Calculated properties

1. Y3Ga2PbGe (Cm): LDA volume per atom 22.5 Å³/atom
2. zinc blende CdS (F-43m, no. 216): HSE03 volume per atom 25.7 Å³/atom; vs experiment: volume 24.81 Å³/atom (diffraction)
3. AgNa5As2S8 (Pm, no. 6), +0.75% uniaxial strain parallel to [010]: PBEsol volume per atom 25.4 Å³/atom
4. NbVMo4 (P21/m), +2.4% biaxial strain in the (001) plane: PET-OMAD-S (machine-learned potential) volume per atom 15.6 Å³/atom
5. Rh4Co4W (Cm, no. 8), biaxially strained by +1% in the (100) plane: PBEsol volume per atom 12.5 Å³/atom
6. BiSc2NaO6 (R3, no. 146): HSE06 volume per atom 12.8 Å³/atom
7. Cu3Ti2 (I4/mmm, no. 139), biaxially strained by +0.5% in the (001) plane: r2SCAN (remark: doubtful) volume per atom 13.7 Å³/atom; vs experiment: unstrained Cu3Ti2 (I4/mmm): volume 13.77 Å³/atom (diffraction)
8. Ga2Y2Ge2N (I4/mmm, no. 139): r2SCAN volume per atom 18.8 Å³/atom
9. CdV4O10 (Amm2, no. 38), -0.75% uniaxial strain parallel to [001]: SevenNet-0 (machine-learned potential) volume per atom 15.5 Å³/atom
10. Cu4CdSi2S7 (C2): HSE06 volume per atom 18.7 Å³/atom
11. Ga2In3P2As3 (Imm2, no. 44): HSE06 volume per atom 25.1 Å³/atom
12. Cu3MoTi3 (R3m, no. 160), under 1.5 GPa: PBEsol volume per atom 14.1 Å³/atom
13. MnIr3Al2 (P-3m1), spins parallel: LDA volume per atom 13.2 Å³/atom
14. NbVO4 (Cmmm, no. 65): r2SCAN volume per atom 11.0 Å³/atom
15. Zn3MgSe3Te (Amm2, no. 38): r²SCAN-L volume per atom 25.1 Å³/atom
16. Ni2ZrSiGe (I4mm, no. 107): PET-OMat-S (machine-learned potential) volume per atom 14.3 Å³/atom
17. Pt5Re (P-62m, no. 189): PET-OMAD-S (machine-learned potential) volume per atom 14.8 Å³/atom
18. SnCuNi2 (Fm-3m, no. 225): HSEsol volume per atom 12.6 Å³/atom; vs experiment: volume 13.05 Å³/atom (diffraction)
19. Al4SnFe5 (P4/mmm, no. 123): SevenNet-l3i5 (machine-learned potential) volume per atom 12.7 Å³/atom
20. C4Cl3CoO4Ge (R3, no. 146): r²SCAN+D3(BJ) volume per atom 19.1 Å³/atom
21. La5P4Sb (C2/m, no. 12): PET-OMat-S (machine-learned potential) volume per atom 29.1 Å³/atom
22. SnPt2Si2 (P6_3/mmc, no. 194): LDA volume per atom 17.2 Å³/atom
23. C14 Laves phase Co2Ta, +3% uniaxial strain parallel to [11-20]: SevenNet-l3i5 (machine-learned potential) volume per atom 12.8 Å³/atom; vs experiment: unstrained Co2Ta (Fd-3m): volume 12.59 Å³/atom (diffraction)
24. NaBiS2 (R-3m), started as R-3m: PBEsol volume per atom 23.4 Å³/atom